Calculated properties

At the PET-OMat-S (machine-learned potential) level, Zr3TaC4 (space group Pm-3m, No. 221) shows a modulus of rigidity (Hill average) of 171.9 GPa, an isotropic Young's modulus in the Voigt–Reuss–Hill (VRH) scheme of 415.8 GPa, an elastic tensor component C11 of 506.7 GPa, an elastic tensor component C12 of 104.6 GPa, an elastic tensor component C44 of 154.8 GPa and a νH of 0.210.
At the MACE-MPA-0 (machine-learned potential) level, cubic double perovskite Ba2BiTaO6 shows an energy relative to the Amm2 phase of -71.13 meV atom⁻¹.
According to PBE, epsilon-FeSi (space group P213) (at 12 GPa) (remark: without LO-TO splitting) has a highest phonon wavenumber at q = 0 (without LO–TO splitting) of 500 cm-1. Measurements on FeSi (cubic B20, P213) at ambient pressure find a highest zone-centre phonon of 454 cm⁻¹ (single crystal, 4 K, far-infrared reflectivity).
According to GFN1-xTB (tight binding), beta-Si3N4 (space group P63/m) (-1.5% uniaxial strain along [0001]) has a computed direct band gap of 5.059 eV. Experiment gives unstrained Si3N4 (c (cubic), Fd-3m) a band gap of 4.8 eV.
According to rev-vdW-DF2, SnHg3Se3Te (space group Pm, No. 6) has a Hg-site bond length averaged over the 3 nearest neighbours of 2.690 Å.
According to GLLB-SC, ordered W0.5Mo0.5Se2 (space group P-6m2, No. 187) has a computed direct band gap of 1.621 eV. Experimentally, W0.5Mo0.5Se2 (alloy, P63/mmc) has a smallest direct gap of 1.56 eV (optical absorption at room temperature).
At the r2SCAN level, ordered Hg0.5Zn0.5Se (space group P3m1, No. 156) (P3m1 configuration, 38% heteroatomic pairs) shows a crystal density of 6.752 g/cc, an average distance from each atom to its closest neighbor of 2.522 Å, a cell parameter a of 4.169 Å and a c-axis lattice parameter of 27.70 Å.
At the r²SCAN+rVV10 level, LaLuAl2O6 (space group P4/mmm) shows a mean atomic volume of 10.2 Å³/atom.
According to PBEsol, Ti2Hf3Nb2C7 (space group Imm2) has an enthalpy of formation of -0.89 eV/atom.
At the HSE06 level, YbMg2Sb2 (space group P-3m1, No. 164) (ε_biax = -1.5% in the (0001) plane) (remark: 4f levels left out) shows a computed direct band gap of 2.379 eV.
According to LDA, FeSe2 (space group P-3m1, No. 164) (remark: not the ground state; doubtful: it includes the strain energy of another functional's geometry) has an energy relative to the Pnnm phase of 216.0 meV atom⁻¹.
At the PBEsol level, Cs2LiSbI6 (space group Fm-3m, No. 225) (P = 1.5 GPa) shows a cell parameter a of 11.50 Å, a crystal density of 5.052 g/cc, an average distance from each atom to its closest neighbor of 3.072 Å, a shortest Cs–neighbor distance in the first coordination shell of 4.065 Å, a longest center-to-vertex distance in the Cs coordination polyhedron of 4.065 Å and a ΔV/V of -7.299 %.
According to PBE, Mg5Hg3S4Se4 (space group R3m) (+3% biaxial strain in the (0001) plane) (remark: doubtful: the gap is so narrow that the bands may be crossed or inverted) has a computed direct band gap of 0.124 eV.
At the SevenNet-0 (machine-learned potential) level, Ni2CuInBi (space group P3m1, No. 156) shows an elastic tensor component C44 of 18.66 GPa, a νH of 0.401, a longitudinal acoustic velocity (polycrystalline average) of 3.130 km s⁻¹, a transverse sound velocity vt of the polycrystalline aggregate of 1.275 km s⁻¹ and a Debye temperature from elastic constants of 165.9 K.
According to PBE+D3(BJ), SbPN2Cl4 (space group Cm, No. 8) has a CBM effective mass of 1.31 m_0.
According to PBE0@PBE, ordered W0.25Mo0.75S1.5Se0.5 (space group Pm, No. 6) (uniaxial strain ∥ [010]: +1%, transverse dimensions constant) has a computed direct band gap of 2.579 eV.
At the HSE06@PBE level, zinc blende ZnS (space group F-43m) shows a computed bandgap energy of 3.55 eV. When it is measured, the band gap is 3.68 eV (cubic, 298 K).
According to PW91, a two-dimensional (2D) nanosheet of Li4OI2 (biaxial strain ε∥ = +0.75%) has a computed direct band gap of 4.602 eV.
According to PBEsol, YGaAlN3 (space group Cm) (remark: doubtful: it includes the strain energy of another functional's geometry) has an enthalpy of formation of -1.16 eV/atom.
At the PBE level, Mn6PtNi5 (space group P2/m) (-2.4% biaxial strain in the (010) plane) shows a net magnetic moment μ of 2.19 μ_B/atom.
At the LDA level, Sn3P4 (space group P6_3/m, No. 176) shows a modulus of rigidity (Hill average) of 14.69 GPa, an isotropic Young's modulus in the Voigt–Reuss–Hill (VRH) scheme of 39.71 GPa, an elastic tensor component C11 of 61.20 GPa, an elastic tensor component C12 of 38.49 GPa, an elastic tensor component C13 of 29.62 GPa and an elastic tensor component C33 of 84.32 GPa.
According to PET-MAD-S 1.6 (machine-learned potential), ordered Ta0.5Nb0.5C (space group C2/m, No. 12) (chemically ordered, C2/m) has an enthalpy of formation of -0.72 eV/atom.
According to PBEsol, ordered W0.75Mo0.25SSe (space group P3m1, No. 156) (-3% (0001) biaxial strain, out-of-plane dimension fixed) has a computed direct band gap of 1.342 eV.
At the SevenNet-0 (machine-learned potential) level, KLaRuO4 (space group I4mm, No. 107) (+4.5% (001) biaxial strain, out-of-plane dimension fixed) shows an E(ε) − E(0) of 29.61 meV atom⁻¹ and a mean biaxial stress (tension positive) of 6.380 GPa.